LDA predicts that VS₂H (space group R3m) has a volume of 12.4 Å3/atom.
LDA gives K2CaH4 (space group I4/mmm) a volume of 18.0 Å3/atom.
PET-OMat-S (machine-learned potential) predicts that NiPd2CuSn2 (space group Immm) has a volume of 16.8 Å3/atom.
r²SCAN predicts that Ba₂NiP₂ (space group I4/mmm) (pressure: 3 GPa) has a volume of 29.5 Å3/atom.
r²SCAN gives La₆TiNbBi₁₀ (space group P3̄1m) a volume of 30.0 Å3/atom.
r²SCAN gives MgNbFeAl (space group F4̄3m) a volume of 14.4 Å3/atom.
r²SCAN predicts that Ag6Cu (space group C2/m) has a volume of 16.5 Å3/atom.
r²SCAN gives Cs₂BaPb₂Te₄ (space group C2/m) a volume of 45.0 Å3/atom.
N12 predicts that V₃Ru₄Zn (space group R3̄m) has a volume of 13.1 Å3/atom.
LDA gives C2H12B2N2 (space group P21/c) a volume of 6.6 Å3/atom. When it is measured, the volume is 7.55 Å³/atom (100 K, diffraction).
PET-OMat-S (machine-learned potential) predicts that FePt₂Zn (space group P4/mmm) has a volume of 14.3 Å3/atom.
rev-vdW-DF2 gives TcPt₃O₆ (space group Cmmm) ((010) biaxial strain, ε = +3%) a volume of 11.9 Å3/atom.
HSE06+D3 gives C₁₈H₁₀Cl₂O₂S₂ (space group P1̄) a volume of 11.5 Å3/atom. In the lab, it shows a volume of 11.20 Å³/atom (130 K, diffraction).
r²SCAN gives BaSrNH (space group Cm) a volume of 21.3 Å3/atom.
r²SCAN predicts that Y₂SnC (space group P6₃/mmc) (-1.2% uniaxial strain parallel to [112̄0]) has a volume of 22.3 Å3/atom.
BEEF-vdW gives TiWNiAl5 (space group P2) (+1.5% uniaxial strain along [010]) a volume of 15.0 Å3/atom.
r2SCAN+D3(BJ) predicts that C₄O₂S₄ (space group P2₁/c) (pressure: 0.5 GPa) has a volume of 16.0 Å3/atom. Experiment gives C4O2S4 (P21/c) at ambient pressure a volume of 17.27 Å³/atom (293 K, diffraction).
PET-OMat-S (machine-learned potential) predicts that LaPt4ZnGa2 (space group R-3m) has a volume of 18.1 Å3/atom.
r²SCAN predicts that Y₆LuGaO (space group F4̄3m) has a volume of 26.2 Å3/atom.
r²SCAN gives WC₂ (space group R3̄m) a volume of 8.5 Å3/atom.
GGA-PBEsol predicts that Zn₄S₃Te (space group R3m) has a volume of 21.3 Å3/atom.
r2SCAN+D3(BJ) gives As₄Te₅ (space group P2₁/m) (pressure: 0.5 GPa) a volume of 31.9 Å3/atom.
r2SCAN+rVV10 gives Al₂Ga₅N₄As₃ (space group Imm2) a volume of 15.3 Å3/atom.
GGA-PBEsol predicts that Mg₂ScAl (space group I4/mmm) has a volume of 20.5 Å3/atom.